First-principles data

TaNbPt2Au8 (space group C2/m); PET-OMat-S (machine-learned potential) (remark: without LO-TO splitting); highest phonon wavenumber at q = 0 (without LO–TO splitting): 178 cm^-1
CsCl-type LiPd (space group Pm-3m); LDA (remark: without LO-TO splitting); highest phonon wavenumber at q = 0 (without LO–TO splitting): 410 cm^-1
Hf2MoN3 (space group Immm); PET-OMat-S (machine-learned potential) (remark: without LO-TO splitting); highest phonon wavenumber at q = 0 (without LO–TO splitting): 523 cm^-1
trigonal IIrO6Sr (space group P312); PBEsol (remark: without LO-TO splitting); highest phonon wavenumber at q = 0 (without LO–TO splitting): 665 cm^-1
KMg4Sb3 (space group P4/mmm); MACE-MPA-0 (machine-learned potential) (remark: without LO-TO splitting); highest phonon wavenumber at q = 0 (without LO–TO splitting): 246 cm^-1
Co8N (space group Fm-3m), +1.5% shear strain between [001] and [110]; r²SCAN (remark: without LO-TO splitting); highest phonon wavenumber at q = 0 (without LO–TO splitting): 513 cm^-1
monoclinic Se2Sn3Te (space group C2/c); PBEsol (remark: without LO-TO splitting); highest phonon wavenumber at q = 0 (without LO–TO splitting): 133 cm^-1
monoclinic Cl4OOsTl (space group C2/m), biaxially strained by +3% in the (100) plane, cell otherwise fixed; rVV10 (remark: without LO-TO splitting); highest phonon wavenumber at q = 0 (without LO–TO splitting): 548 cm^-1
orthorhombic GeO5Y2 (space group Cmc2_1), biaxially strained by +2% in the (001) plane, cell otherwise fixed; PBEsol (remark: without LO-TO splitting); highest phonon wavenumber at q = 0 (without LO–TO splitting): 786 cm^-1
cubic InPdRhY (space group F-43m); BEEF-vdW (remark: without LO-TO splitting); highest phonon wavenumber at q = 0 (without LO–TO splitting): 170 cm^-1
trigonal Ba2S3Sr (space group P-3m1); PET-MAD-S 1.6+D3(BJ) (machine-learned potential) (remark: without LO-TO splitting); highest phonon wavenumber at q = 0 (without LO–TO splitting): 262 cm^-1
tetragonal PbPt2SiTi2 (space group P-4m2); PET-OMAD-S (machine-learned potential) (remark: without LO-TO splitting); highest phonon wavenumber at q = 0 (without LO–TO splitting): 319 cm^-1
rhombohedral BiGaO3 (space group R3c); r²SCAN (remark: without LO-TO splitting); highest phonon wavenumber at q = 0 (without LO–TO splitting): 690 cm^-1
tetragonal Rh4V (space group I4/m); PBEsol (remark: without LO-TO splitting); highest phonon wavenumber at q = 0 (without LO–TO splitting): 235 cm^-1
tetragonal Pd5SeZn (space group P4/mmm); r²SCAN (remark: without LO-TO splitting); highest phonon wavenumber at q = 0 (without LO–TO splitting): 219 cm^-1
rhombohedral LiTe2Y (space group R-3m); PBEsol (remark: without LO-TO splitting); highest phonon wavenumber at q = 0 (without LO–TO splitting): 230 cm^-1
trigonal CHf2Ti2 (space group P-3m1), keeping the Hf2Ti2O lattice; HSE06 (remark: without LO-TO splitting); highest phonon wavenumber at q = 0 (without LO–TO splitting): 618 cm^-1
scheelite GeHfO4, biaxially strained by +2.4% in the (001) plane, cell otherwise fixed; r²SCAN (remark: without LO-TO splitting); highest phonon wavenumber at q = 0 (without LO–TO splitting): 747 cm^-1
TaRuAl (space group Cmcm); MACE-MPA-0 (machine-learned potential) (remark: without LO-TO splitting); highest phonon wavenumber at q = 0 (without LO–TO splitting): 388 cm^-1
orthorhombic S2Si (space group C222_1); PBEsol (remark: without LO-TO splitting); highest phonon wavenumber at q = 0 (without LO–TO splitting): 552 cm^-1; vs observed: S2Si (bulk chain structure of edge-sharing tetrahedra, Ibam): highest zone-centre phonon 630 cm⁻¹ (Raman)
cubic Be4OSe3 (space group P-43m); LDA (remark: without LO-TO splitting); highest phonon wavenumber at q = 0 (without LO–TO splitting): 657 cm^-1
rhombohedral BaS2Zn (space group R-3m); PET-OMat-S (machine-learned potential) (remark: without LO-TO splitting); highest phonon wavenumber at q = 0 (without LO–TO splitting): 456 cm^-1
rhombohedral AuNiYZn (space group R3m), (0001) plane strained biaxially by +2.25%; PBEsol (remark: without LO-TO splitting); highest phonon wavenumber at q = 0 (without LO–TO splitting): 194 cm^-1
rhombohedral CHf2NTa (space group R3m); PBEsol (remark: without LO-TO splitting); highest phonon wavenumber at q = 0 (without LO–TO splitting): 604 cm^-1
monoclinic CaO7Sn2Zr (space group C2); MACE-MPA-0 (machine-learned potential) (remark: without LO-TO splitting); highest phonon wavenumber at q = 0 (without LO–TO splitting): 771 cm^-1
tetragonal BaCa2Mg (space group P4/mmm); HSE06 (remark: without LO-TO splitting); highest phonon wavenumber at q = 0 (without LO–TO splitting): 173 cm^-1
Ba2CdTe2F2 (space group P-4m2); PBE0 (remark: without LO-TO splitting); highest phonon wavenumber at q = 0 (without LO–TO splitting): 252 cm^-1
trigonal MgSe3Zn2 (space group P3m1); PBEsol (remark: without LO-TO splitting); highest phonon wavenumber at q = 0 (without LO–TO splitting): 310 cm^-1
InAl5 (space group Pmmm); PET-OMat-S (machine-learned potential) (remark: doubtful: it relaxed to a cell whose proportions differ from the given one's by over 8%; without LO-TO splitting); highest phonon wavenumber at q = 0 (without LO–TO splitting): 305 cm^-1
tetragonal Cd3Mg2SeTe4 (space group I-4m2), at 1 gigapascals; r²SCAN (remark: without LO-TO splitting); highest phonon wavenumber at q = 0 (without LO–TO splitting): 278 cm^-1
Sc2YN3 (space group Pmmn); PET-OMAD-S (machine-learned potential) (remark: without LO-TO splitting); highest phonon wavenumber at q = 0 (without LO–TO splitting): 635 cm^-1
tetragonal Ag2Pt2Zn (space group I4/mmm); LDA (remark: without LO-TO splitting); highest phonon wavenumber at q = 0 (without LO–TO splitting): 231 cm^-1